First-principles data

AlPO4 (aluminum phosphate) (I-4) / HSE06 / calculated lowest direct bandgap 7.79 eV
BiCuO4Ti (Cc) / r2SCAN+rVV10 / calculated lowest direct bandgap 0.46 eV
Mn2AlO2F3 (Pnma) / r2SCAN+U / calculated lowest direct bandgap 3.25 eV
BaO7W2 (P2_1/c) / r2SCAN+rVV10 / calculated lowest direct bandgap 3.49 eV
Ba2Sb2Te5 (P2_1) / HSEsol / calculated lowest direct bandgap 0.80 eV / calculated Eg^SOC 0.40 eV / mass per unit volume 5.99 g/cc / energy above the lowest-energy combination of other phases 23 meV per atom
SiO2 (silica) (I-42d) / HSE06 / calculated lowest direct bandgap 7.71 eV [experiment: SiO2 (P42/mnm): optical gap 8.75 eV (single crystal, 290 K, optical absorption threshold)]
Ni3Pt2Cm4Hf5Ge4As2F10 (R3m) / HSE06 / calculated lowest direct bandgap 1.23 eV / mass per unit volume 10.65 g/cc / energy above the lowest-energy combination of other phases 48 meV per atom
MgSiO3 (R3c) / r2SCAN / calculated lowest direct bandgap 6.51 eV [experiment: MgSiO3 (enstatite, Pbca): band gap 8.8 eV (300 K, normal-incidence specular reflectance)]
phoenicochroite (basic lead chromate) / HSE06 / calculated lowest direct bandgap 2.86 eV
Cu2NdO4 (C2/c) / r2SCANh (remark: 4f levels left out) / calculated lowest direct bandgap 1.58 eV
Zn4O2NF (I-4) / HSE06 / calculated lowest direct bandgap 2.16 eV
B3I2N3 (Cm) / HSE06 / calculated lowest direct bandgap 1.90 eV
AlPSe4 (I-4) / HSE06 / calculated lowest direct bandgap 2.63 eV
Lu2MoO5 (C2/m) / r2SCAN / calculated lowest direct bandgap 0.41 eV
CeVO4 (cerium vanadate) (P2_1/m) / HSE06 / calculated lowest direct bandgap 1.48 eV [experiment: CeVO4 (I41/amd): band gap 1.8 eV (powder, diffuse reflectance)]
Y2MgO4 (Pbca) / r2SCAN / calculated lowest direct bandgap 4.25 eV